| Formula | Symmetry | System | Method | Remark | Result | experimental value |
|---|---|---|---|---|---|---|
| monoclinic Ag2CoSn | Pm | spins ferromagnetic | DFT (LDA) | doubtful: it includes the strain energy of another functional's geometry | formation energy per atom 0.18 eV atom⁻¹ | - |
| rhombohedral Mo3C2P | R32 | +2% biaxial strain in the (0001) plane, other dimensions held | DFT-PBE | - | avg. NN distance rNN 2.262 Å; minimum first-shell coordination distance d_min of P 2.366 Å; first-shell P bond distance (max.) 2.366 Å | - |
| trigonal PtNiAl3 | P3m1 | - | DFT (LDA) | - | DOS near EF (about ±0.2 eV) 0.214 states/eV per atom | - |
| ZrTiS4 | P-3m1 | +1.2% biaxial strain in the (0001) plane | DFT (r2SCAN) | - | computed bandgap energy 0.37 eV | - |
| NbTe2 | - | sheet | PBE+SOC | - | DOS near EF (about ±0.2 eV) 0.764 states/eV per atom | - |
| face-centered cubic Cu | - | - | DFT-PBE | - | cell volume per atom 12.0 Å3/atom | volume = 11.49 Å³/atom (180 K, diffraction) |
| orthorhombic ordered Ga0.75Al0.25Sb | Amm2 | - | DFT-PBE | - | cell volume per atom 30.3 Å3/atom | - |
| monoclinic Sr4SbNbO8 | C2/m | - | DFT-PBE | - | cell volume per atom 16.1 Å3/atom | - |